VSb2O5 (Pnma): calculated and measured properties

Volume: lab: 14.77 Å³/atom (diffraction) | calculated: r²SCAN+U 15.06 Å³/atom
Density: lab: 5.26 g/cm³ (stibivanite-2O, calculated from X-ray cell) | calculated: r²SCAN+U 5.16 g/cm³